DFT results

Formula; Space group; Case; Theory; Result; measured
tetragonal BiAsO₃; P4₁; temperature: 300; Boltzmann equation in PET-MAD, on a structure that the potential relaxed and DFT didn't; "coherence fraction κ_C/κ_L at 300 K (MLIP, BTE) 27 %; 4ph share of the total scattering rate of heat-carrying phonons at 300 K (phonon BTE with an ML potential) 9 %; cutoff MFP giving half of the total lattice thermal conductivity at 300 K by the BTE with a machine-learned force field 14.2 nm"; -
Br3F; Cm; -; r2SCAN+rVV10; enthalpy of formation -0.3 eV/atom; -
monoclinic Zn₇Li₄Ge₃P₁₀; C2; -; r2SCAN+rVV10; net magnetization 0.0 μB/atom; -
tetragonal AlCuLi₂P₂; I-42d; -; r2SCAN meta-GGA; calculated E_gap 1.1 eV; -
SrSc3P3; Pmma; -; r2SCAN meta-GGA; V/N 23 Å3/atom; -
rhombohedral ScNa₃Cl₆; R-3; temperature: 300; r2SCAN meta-GGA; "maximum directional lattice thermal conductivity at 300 K from the Boltzmann transport equation with r2SCAN 1.00 W/m-K; worst-direction phonon thermal conductivity k_ph at 300 K (Boltzmann transport, r2SCAN) 0.83 W/m-K; highest-to-lowest directional ratio of lattice thermal conductivity κ_l at 300 K obtained by solving the BTE with r2SCAN force constants 1.20; κ_L (avg., isotopically pure, 300 K, r2SCAN-BTE) 0.94 W/m-K; r2SCAN average phonon linewidth-to-frequency ratio at 300 K 7.4 %; r2SCAN coherence fraction κ_C/(κ_P + κ_C) at 300 K 34 %"; -
PbBr2; C2/m; -; r2SCAN+rVV10; enthalpy of formation -1.0 eV/atom; PbBr2 (orthorhombic, Pnma): formation enthalpy = -278.7 kJ/mol (298 K)
Cs2Mo2O7; P21/c; -; r2SCAN meta-GGA; net magnetization 0.0 μB/atom; -
Pd7Ga3; C2/m; -; r2SCAN meta-GGA; net magnetization 0.0 μB/atom; -
monoclinic AuTeI; P2₁/c; -; optB86b-vdW; enthalpy of formation 0.0 eV/atom; -
Li2ThN2; P-3m1; -; r2SCAN meta-GGA; ε_s 24; -
LiGe2Br5; C2/c; -; r2SCAN+rVV10; "density 4.24 g cm⁻³; energy of cohesion 2.98 eV/atom"; -
orthorhombic ScCuPbS₃; Cmcm; -; r2SCAN meta-GGA; "clamped-ion dielectric permittivity ε(∞) 10.13; minimum optical phonon frequency at q = 0 14 cm-1; highest optical phonon frequency for q → 0 including the nonanalytic term 330 cm-1"; -
monoclinic CrNi₂LiO₄; P2/m; -; r2SCAN+U; "DOS effective mass of electrons m_de 2.05 m₀; smallest vertical gap to the next band up among states near the conduction band edge 0.32 eV; m*_e along the lightest axis 0.74 m₀; energy separation to the next conduction band at the CBM 0.36 eV; density of states effective mass of holes m_dh 1.24 m₀; minimum VB1–VB2 splitting over states near the VBM 0.62 eV"; -
triclinic Hg₂CaB₆O₁₂; P-1; -; HSE06 hybrid DFT; net magnetization 0.0 μB/atom; -
tetragonal Cd₃Se₂Br₂; P-4m2; -; r2SCAN+D4; "minimum VB1–VB2 splitting over states near the VBM 0.00 eV; hole effective mass in the lightest direction 0.79 m₀; largest principal effective mass of holes 3.62 m₀; splitting between the top two valence bands at the VBM 0.00 eV; average in-plane hole effective mass 0.79 m₀"; -
trigonal WTl₂O₄; P-3m1; -; HSE06 hybrid DFT; calculated E_gap 4.0 eV; -
SiP2; P-421m; -; HSE06 hybrid DFT; calculated E_gap 1.9 eV; SiP2 (phase not stated): band gap = 2.0 eV
BaZrTeO6; P312; -; r2SCAN meta-GGA; "density 5.15 g cm⁻³; E_hull (compound itself excluded from the hull) 14 meV per atom; energy of cohesion 5.54 eV/atom"; -
Li6GeBr8; Fm-3m; -; a fit to the RPA's screening (on r2SCAN's bands); range-separation parameter of the model dielectric function 1.19 Å⁻¹; -
orthorhombic NiHo₂BaO₅; Immm; -; derived from VASP (r2SCAN) and from harmonic phonons (PBEsol); PBEsol harmonic phonon heat capacity per unit volume at 298 K 2.60 MJ/(m³·K); -
AgGeTeI; Pmn21; -; r2SCAN+D4; enthalpy of formation -0.1 eV/atom; -
orthorhombic AlZn₅; Cmmm; -; DFT (PBEsol); "constant-volume pressure rise per kelvin at 300 K from DFT-PBEsol 6.92 MPa/K; PBEsol Bα² (α = mean linear CTE at 300 K) 58.5 J/(m³ K²)"; -
CaZnC3; P6/mmm; -; DFT (PBEsol); net magnetization 0.0 μB/atom; -
trigonal Ni₂NaS₃; P-3m1; -; r2SCAN meta-GGA; "density 3.59 g cm⁻³; E_hull (compound itself excluded from the hull) 21 meV per atom; energy of cohesion 3.87 eV/atom"; -
hexagonal LiH; P6₃/mmc; -; r2SCAN meta-GGA; enthalpy of formation -0.4 eV/atom; LiH (Fm-3m): formation enthalpy = -90.5 kJ/mol (powder, tabulated standard enthalpy of formation)
orthorhombic AuLi₂NaS₂; Ibam; -; HSE06 hybrid DFT; V/N 19 Å3/atom; -
alpha-SnS; Pnma; -; r2SCAN+rVV10; net magnetization 0.0 μB/atom; -
HfTaNb4; Pm; -; r2SCAN meta-GGA; V/N 19 Å3/atom; -
ZrS; I41md; -; r2SCAN meta-GGA; enthalpy of formation -1.8 eV/atom; -
cubic Fe₃Si; Pm-3m; element: Fe; r2SCAN, contact part; contact contribution to the magnetic hyperfine field at the Fe site 21.0 T; -
KYGeS4; P21; -; r2SCAN meta-GGA; net magnetization 0.0 μB/atom; -